Na5WSbS8 (P-4) was studied in HSE06, where its calculated VBM–CBM gap equals 2.8 eV.
Within QSGW, GaAlSe3 (Cmc21) is found to have a calculated VBM–CBM gap of 3.5 eV.
Within G0W0 with spin-orbit coupling, PdSiSe (Pca21) is found to have a calculated VBM–CBM gap of 0.6 eV.
calcium thorium phosphate (I-4m2) was studied in r2SCAN, where its calculated VBM–CBM gap equals 5.9 eV.
Within r2SCAN+U, LiBa8Mg2MnMo4O24 (I4/mmm) is found to have a calculated VBM–CBM gap of 0.8 eV.
Within r2SCAN+rVV10, BaZrSn (P4/nmm) is found to have a calculated VBM–CBM gap of 0.0 eV.
When WB (Cmcm) is measured, the band gap is 0 eV (a metal, no gap). CrB-type tungsten monoboride was studied in PBEsol, where its calculated VBM–CBM gap equals 0.0 eV.
Within HSE06, LiAl5Sb4Te2 (C2) is found to have a calculated VBM–CBM gap of 1.8 eV.